Simulation summary

At the r2SCAN level, monoclinic Sr₂PdScO₆ (space group P2₁/c, #14) shows a theoretical band gap of 0.0 eV.
According to HSE06, trigonal NaLiUBr₆ (space group P-31c, #163) has a theoretical band gap of 3.1 eV.
According to HSE06, C7H9N3O2 (space group P-1) has a theoretical band gap of 3.6 eV.
At the r2SCAN level, monoclinic Nb₂Rh₂Pd (space group C2/m, #12) shows a theoretical band gap of 0.0 eV.
At the HSE06 level, hexagonal LaGdH₂Cl₄ (space group P-6m2, #187) shows a theoretical band gap of 5.3 eV.
At the HSE06 level, orthorhombic BaIn₄Se₇ (space group Pmn2₁, #31) shows a theoretical band gap of 2.1 eV.
According to HSE06, tetragonal La₃Ta₂O₂N₅ (space group I4/mmm, #139) has a theoretical band gap of 1.3 eV.
At the HSE06 level, rhombohedral NaLaPo₂ (space group R-3m, #166) shows a theoretical band gap of 1.7 eV.
At the HSE06 level, Mo2TcSe4 (space group P-1) shows a theoretical band gap of 0.0 eV.
At the r2SCAN level, monoclinic Ni₆Rh₂Zn (space group C2/m, #12) shows a theoretical band gap of 0.0 eV.
According to r2SCAN, tetragonal Fe₂Zn₅ (space group P4/mbm, #127) has a theoretical band gap of 0.0 eV.
According to r2SCAN, monoclinic BaYb₂Mo₄O₁₆ (space group C2/c, #15) has a theoretical band gap of 0.8 eV.
At the HSE06 level, orthorhombic Cs₂AuTaS₄ (space group Fddd, #70) shows a theoretical band gap of 3.2 eV.
According to HSE06, orthorhombic CeAcVN₄ (space group Cmcm, #63) has a theoretical band gap of 0.0 eV.
According to HSE06, monoclinic ZnBe₂Cl₆ (space group C2/c, #15) has a theoretical band gap of 6.5 eV.
According to HSE06, monoclinic CuScSeS (space group C2/m, #12) has a theoretical band gap of 1.7 eV.
At the r2SCAN level, tetragonal Sc₄P₂SeS (space group I-4m2, #119) shows a theoretical band gap of 0.0 eV.
According to r2SCAN, orthorhombic Tb₃Ir₃Ga₈ (space group Immm, #71) (remark: 4f levels left out) has a theoretical band gap of 0.0 eV.
At the HSE06 level, trigonal BaSrCu₂P₂ (space group P-3m1, #164) shows a theoretical band gap of 0.0 eV.
At the HSE06 level, trigonal Cs₆O₂Te (space group P31m, #157) shows a theoretical band gap of 2.5 eV.
At the r2SCAN level, orthorhombic La₂PtCuGe₄ (space group Amm2, #38) shows a theoretical band gap of 0.0 eV.
According to HSE06, monoclinic BaIn₂O₄ (space group P2₁/c, #14) has a theoretical band gap of 2.7 eV. As measured, it has a band gap of 2.8 eV (monoclinic, powder, diffuse reflectance).
At the HSE06 level, monoclinic C₆H₆AgNO₃S (space group P2₁/c, #14) shows a theoretical band gap of 4.2 eV.
At the HSE06 level, trigonal W₂MoTe₂Se₂S₂ (space group P3m1, #156) shows a theoretical band gap of 0.2 eV.